Simulation summary

ZrNi2Si2 (I4/mmm) | GGA-PBEsol | lattice parameter a: 3.730 Å | lattice parameter c: 9.636 Å [observed: a = 3.75, c = 9.68 Å (diffraction)]
InSb, Li substituting for In, 1 in 16 | optB88-vdW | calculated energy gap between occupied and unoccupied states: 0.000 eV